Simulation summary

Compound  Space group  System  Theory  Remark  Atomic volume [A^3/atom]  observed
HgMoO<sub>4</sub> (mercury(II) molybdate)  C2/c, No. 15  -  HSE06  -  14.2  volume 13.58 Å³/atom (diffraction)
Mn1 Te4 Ti1  P-3m1, No. 164  at 1.5 GPa  rVV10  -  26.2  -
La3 O2 Sn1  Fmmm, No. 69  -  HSE06  -  23.5  -
B4 Rh2 Ta1  Immm, No. 71  -0.75% uniaxial strain along [001]  SevenNet-0 (machine-learned potential)  doubtful: it relaxed to a cell whose proportions differ from the given one's by over 8%  9.8  -
Cd4 S1 Se2 Te1  R3m, No. 160  -  r2SCAN  -  23.5  -
La2 O6 Sc1 Y1  P1, No. 1  -  MACE-MPA-0 (machine-learned potential)  -  15.9  -
Ge1 K1 Mg3 P4 Rb1  P2, No. 3  -2.4% uniaxial strain along [001]  r2SCAN  -  24.9  -
V4Co4SiGe3  P-43m  at 16 GPa  HSE06  -  12.4  -
ordered In<sub>1.5</sub>Al<sub>0.5</sub>O<sub>3</sub>  R-3, No. 148  -  MACE-MPA-0 (machine-learned potential)  -  12.2  -
Cu1 Ga1 Mg2 Se4  I-42m, No. 121  +1.6% uniaxial strain along [110]  PET-OMat-S (machine-learned potential)  -  24.8  -
Pt1 S2 Se2 Sn1  P-6m2, No. 187  -  optB86b-vdW  -  21.7  -
O5 Si1 W1  C2/c, No. 15  -  r2SCAN  -  12.6  -